First-principles data

Ga$_{2}$AlN$_{3}$ (space group #36) by revTPSS -> calculated smallest valence-to-conduction band gap at the same k-point 2.608 eV [observed: Ga2AlN3 (alloy, P63mc): band gap = 4.09 eV (film, photoluminescence peak)]
ordered NaMg$_{0.5}$Hg$_{0.5}$F$_{3}$ (space group #146) by DD-PBE0 -> calculated smallest valence-to-conduction band gap at the same k-point 8.197 eV
ordered Hg$_{0.2}$Zn$_{0.8}$Te (space group #160), pressure: 1.5 GPa by TM -> calculated smallest valence-to-conduction band gap at the same k-point 0.763 eV
ordered CuZn$_{0.5}$Cd$_{0.5}$VO$_{4}$ (space group #12), +1.5% equibiaxial strain in (001) by HSE -> calculated smallest valence-to-conduction band gap at the same k-point 2.536 eV
NiAs-type magnesium selenide, +2% equibiaxial strain in (0001) by LAK -> calculated smallest valence-to-conduction band gap at the same k-point 3.269 eV [observed: unstrained MgSe (zincblende, F-43m): band gap = 4.0 eV]
ordered Sc$_{0.25}$Al$_{0.75}$N (space group #160), +0.75% equibiaxial strain in (0001) by HSEsol -> calculated smallest valence-to-conduction band gap at the same k-point 4.372 eV
Zr$_{3}$PtSe$_{8}$ (space group #164) by optB86b-vdW (remark: doubtful: the gap is so narrow that the bands may be crossed or inverted) -> calculated smallest valence-to-conduction band gap at the same k-point 0.795 eV
LiCu$_{3}$TiTe$_{4}$ (space group #215) by HSEsol+SOC -> calculated smallest valence-to-conduction band gap at the same k-point 2.088 eV, G$_{VRH}$ 15.73 GPa, E$_{VRH}$ 41.88 GPa, single-crystal elastic constant C11 64.14 GPa, single-crystal elastic constant C12 29.97 GPa, single-crystal elastic constant C44 14.88 GPa